Sr4Te3S [#221], ε_[001] = +2%, uniaxial
functional: PBEsol
lowest optical phonon at the zone centre (negative if imaginary): -40.68 cm⁻¹
mean electronic relative permittivity: 5.884
long-wavelength refractive index (mean over directions): 2.426

In2Ga2PSb3 [P-4m2]
functional: N12
volume: 29.1 Å³ per atom

AuSnCo6In4 intermetallic [#156]
functional: r2SCAN
density of states within about 0.4 eV of the Fermi level: 0.667 states/eV per atom
spin polarisation near the Fermi level: -45.54 %
largest spin moment on one atom: 2.160 μB

Ga5Al3P8 (gallium aluminum phosphide) [#38], ε_[001] = -3%, uniaxial
functional: r2SCAN
energy relative to the unstrained cell: 5.760 meV/atom
uniaxial stress, positive in tension: -2.880 GPa

CH7N3O3 [#14]
functional: MACE-MPA-0+D3(BJ) (machine-learned potential)
remark: doubtful: it relaxed to a cell whose proportions differ from the given one's by over 8%
formation energy: -0.50 eV per atom

TaNb2MoCo8 intermetallic [#156]
functional: HISS
remark: doubtful: the cell isn't fully relaxed
volume: 13.4 Å³ per atom

ZrCdMg2 [P4/mmm]
functional: BEEF-vdW
lowest optical phonon at the zone centre (negative if imaginary): 115.9 cm⁻¹

Zr2CoGe (zirconium cobalt germanide) [#11], biaxially strained by -1% in the (010) plane
functional: r2SCAN
density of states within about 0.2 eV of the Fermi level: 0.906 states/eV per atom
energy relative to the unstrained cell: 2.072 meV/atom
mean in-plane stress, positive in tension: -1.826 GPa

C2H5Cl [P21/c]
functional: rVV10
remark: without LO-TO splitting
highest zone-center phonon frequency: 3082 cm⁻¹

TaSn2SSe5 [P3m1], -2.25% biaxial strain in the (0001) plane, other dimensions held
functional: SCAN
density of states within about 0.2 eV of the Fermi level: 0.241 states/eV per atom

GaAl2As3 (gallium aluminum arsenide) [#156]
functional: PBEsol
computed band gap: 1.09 eV

Co4ZnSi3 (cobalt zinc silicide) [#146], biaxially strained by -0.8% in the (0001) plane
functional: PBEsol+DMFT
largest lasting moment of a d shell in the paramagnet: 0.243 μB
largest instantaneous moment of a d shell: 1.337 μB
mass enhancement of the quasiparticles: 1.434

RhTeCl [#12], [001]–[010] shear strain: +2.4%
functional: rev-vdW-DF2
computed smallest direct gap: 0.686 eV
lab value: unstrained RhTeCl (C2/m): band gap 0.7 eV (295 K, transmission EELS excitation onset)

Fe2CoPt intermetallic [#187]
functional: EAM (force field)
bulk modulus: 165 GPa

RhSn2 intermetallic [#62]
functional: LDA
remark: doubtful: it includes the strain energy of another functional's geometry
formation energy: -0.28 eV per atom

CdZn4Se3Te2 [#8]
functional: PBEsol
shear modulus (Hill average): 23.40 GPa
Young's modulus (Hill average): 61.52 GPa
Poisson's ratio (Hill average): 0.315
longitudinal speed of sound in a polycrystal: 3.918 km/s
transverse speed of sound in a polycrystal: 2.037 km/s

Pt2CuAl intermetallic [#10]
functional: r2SCAN
density of states within about 0.2 eV of the Fermi level: 0.432 states/eV per atom
mean Fermi velocity: 5.309 10⁵ m/s

MgNiGa5 [P4/mmm]
functional: r2SCAN
density of states within about 0.2 eV of the Fermi level: 0.341 states/eV per atom
shear modulus (Hill average): 13.29 GPa
Young's modulus (Hill average): 37.75 GPa
elastic constant C11: 136.2 GPa
elastic constant C12: 48.86 GPa
elastic constant C13: 58.29 GPa

In3Al2N3Sb2 [#44]
functional: r2SCAN
volume: 19.6 Å³ per atom

ReMo3S8 (rhenium molybdenum sulfide) [#44]
functional: r2SCAN+D3(BJ)
density of states within about 0.4 eV of the Fermi level: 0.254 states/eV per atom

Sr3SnS (strontium tin sulfide) [#221]
functional: r2SCAN
volume: 35.9 Å³ per atom

cobalt monogermanide [#194]
functional: PET-OMat-S (machine-learned potential)
volume: 13.8 Å³ per atom

Ta2ZrTiSi4 [Pm]
functional: PET-OMAD-S (machine-learned potential)
shear modulus (Hill average): 100.2 GPa
Young's modulus (Hill average): 250.0 GPa
Poisson's ratio (Hill average): 0.248
longitudinal speed of sound in a polycrystal: 6.008 km/s
transverse speed of sound in a polycrystal: 3.478 km/s
elastic Debye temperature: 462.2 K

AgCu2AsS4 [#31]
functional: MACE-MPA-0 (machine-learned potential)
formation energy: -0.17 eV per atom